[revPBE] AgInOS in P3m1, external pressure of 4 GPa: DOS within ~0.2 eV of E_F = 0.414 states/eV per atom, Fermi velocity averaged over the Fermi surface = 2.735 10⁵ m/s
[optB88-vdW] TaPtSe4 in P2/m, external pressure of 1 GPa: DOS within ~0.2 eV of E_F = 0.579 states/eV per atom
[DFT-PBE] PdNiSi2 in P2_1/m: DOS within ~0.2 eV of E_F = 0.332 states/eV per atom
[DFT-PBE] KFeSe2 in C2/c, +3% isotropic strain within the (001) plane (remark: not the ground state): DOS within ~0.2 eV of E_F = 0.449 states/eV per atom, spin polarisation near the Fermi level = 62.51 %, largest local magnetic moment (spin contribution) = 2.479 Bohr magnetons, E_strain = 4.084 meV/atom, average in-plane normal stress (+ tensile, − compressive) = 0.786 GPa; vs measured: unstrained KFeSe2 (C2/c): ordered moment 3 μB (powder, for Fe, neutron diffraction)